1. trigonal In₄Al₂P₃Sb₃ in P3m1, no. 156: mBEEF enthalpy of formation -0.26 eV/atom
2. monoclinic La₂SnSe₄ in C2/m, no. 12: DFT (PBEsol) theoretical band-gap energy 0.98 eV
3. rhombohedral ordered Cd₀.₅Hg₀.₅S in R3m, no. 160, under an applied pressure of 3 GPa: PET-OMat-S (machine-learned potential) (remark: without LO-TO splitting) maximum zone-center phonon frequency (no LO-TO splitting) 300 1/cm
4. rhombohedral HfZrAsN in R3m, no. 160: r2SCAN meta-GGA theoretical band-gap energy 0.00 eV
5. hexagonal NbNiCuAl in P6̄m2, no. 187: SevenNet-l3i5 (machine-learned potential) arithmetic mean of the Voigt and Reuss shear moduli 44.30 GPa, Young's modulus (Voigt–Reuss–Hill average) 122.4 GPa, single-crystal elastic constant C11 231.1 GPa, single-crystal elastic constant C12 161.5 GPa, single-crystal elastic constant C13 127.1 GPa, single-crystal elastic constant C33 253.1 GPa
6. Rb3InH6 in Fm-3m: PET-OMat-S (machine-learned potential) frequency of the lowest Γ-point optical mode (negative values denote imaginary frequencies) -224.2 1/cm
7. rhombohedral LaPdAuZn in R3m, no. 160: DFT (PBEsol) atomic volume 20.7 Å^3/atom
8. tetragonal CaZn₂In in P4/mmm, no. 123: vdW-DF-cx theoretical band-gap energy 0.00 eV
9. anti-ThCr2Si2-type Gd₂BiO₂, (001) plane strained biaxially by -1%: DFT (PBEsol) lattice parameter a 3.832 angstrom, lattice parameter c 13.58 angstrom, mass density 9.248 g cm⁻³, avg. NN distance r_NN 2.492 angstrom, shortest Gd nearest-neighbour distance 2.235 angstrom, distance from Gd to its farthest first-shell neighbor 2.235 angstrom; vs observed: unstrained Gd2BiO2 (I4/mmm): a = 3.918 Å (powder)
10. Mo3N2 in R-3m: MS0 atomic volume 11.2 Å^3/atom
11. PdTeSe in Pmn21: DFT (PBEsol) average DOS within approximately ±0.2 eV of the Fermi level 0.525 states/eV per atom, directionally averaged bare plasma frequency 3.758 eV, ⟨ρλ⟩ (orientational average) 18.39 10⁻¹⁶ Ω m²
12. trigonal InGa₃N₃As in P3m1, no. 156: DFT (PBEsol) (remark: without LO-TO splitting) maximum zone-center phonon frequency (no LO-TO splitting) 618 1/cm
13. MgIn2Te4 in I-42m: r2SCAN meta-GGA mass density 5.035 g cm⁻³, avg. NN distance r_NN 2.813 angstrom, lattice parameter a 6.282 angstrom, lattice parameter c 12.78 angstrom, ⟨d_NN⟩ (Te site, 3-fold coordination) 2.817 angstrom; vs observed: density = 5.39 g/cm³ (β-Cu2HgI4 type), a = 6.15, c = 12.3 Å (β-Cu2HgI4 type, X-ray diffraction)
14. tetragonal MnZn₃Te₄ in P4̄2m, no. 111, (110) plane strained biaxially by +1.6%: HSE06 hybrid DFT strain component in the direction normal to (110) -1.169 %
15. Ba2TlVO6 in Fm-3m: SevenNet-l3i5 (machine-learned potential) (remark: without LO-TO splitting) maximum zone-center phonon frequency (no LO-TO splitting) 713 1/cm
16. BaScMg2In2 in P-3m1: PET-OMat-S (machine-learned potential) arithmetic mean of the Voigt and Reuss shear moduli 20.58 GPa, Young's modulus (Voigt–Reuss–Hill average) 51.08 GPa, single-crystal elastic constant C11 76.30 GPa, single-crystal elastic constant C12 29.06 GPa, single-crystal elastic constant C13 11.16 GPa, single-crystal elastic constant C33 51.39 GPa
17. orthorhombic ZrCoZn in Cmcm, no. 63, uniaxially strained by -0.8% along [001]: HISS average DOS within approximately ±0.2 eV of the Fermi level 0.376 states/eV per atom, strain energy 0.579 meV/atom, uniaxial stress (tension positive) -1.520 GPa
18. monoclinic GaSbO₄ in P2/c, no. 13: r2SCAN meta-GGA mass density 6.694 g cm⁻³, avg. NN distance r_NN 1.957 angstrom, lattice parameter a 4.543 angstrom, length of lattice vector b 5.557 angstrom, lattice parameter c 5.022 angstrom, β (conventional cell) 90.67 deg; vs observed: GaSbO4 (rutile, P42/mnm): density = 6.54 g/cm³
19. A15 Ti₃Ir in Pm3̄n, no. 223, (001) plane strained biaxially by +2.4%: SevenNet-l3i5 (machine-learned potential) (remark: without LO-TO splitting) maximum zone-center phonon frequency (no LO-TO splitting) 363 1/cm
20. tetragonal TaIrRhIn in I4̄m2, no. 119: PBEsol+DMFT largest lasting magnetic moment of any d shell in the paramagnetic regime 0.056 μB, maximum instantaneous local moment of a d shell 1.202 μB, quasiparticle mass enhancement factor m*/m_b 1.038
21. AgInSn2 in P4/mmm: HSEsol theoretical band-gap energy 0.00 eV
22. tetragonal KZn₂AlS₄ in I4̄2m, no. 121: r2SCAN meta-GGA theoretical band-gap energy 2.19 eV
23. InGa2Al2P5 in Imm2: r2SCAN meta-GGA lattice parameter a 3.921 angstrom, length of lattice vector b 3.924 angstrom, lattice parameter c 27.82 angstrom, mass density 3.594 g cm⁻³, avg. NN distance r_NN 2.389 angstrom
24. trigonal TiTaSnSe₆ in P3m1, no. 156: r2SCAN+D3(BJ) frequency of the lowest Γ-point optical mode (negative values denote imaginary frequencies) 19.40 1/cm